Simulation summary

compound  space group  system  functional  volume [A^3/atom]  measured
NdAlO3  R-3c  -  PBE  10.8  volume = 10.69 Å³/atom (diffraction)
HgZnTe2  P3m1  +0.5% uniaxial strain along [0001]  PBEsol  31.3  -
Ge2SeTe  P4/mmm, no. 123  at p = 0.5 GPa  LAK  26.0  -
MoSi2-type Hf2Cu  I4/mmm  -  PET-OMAD-S (machine-learned potential)  18.2  volume = 18.64 Å³/atom (diffraction)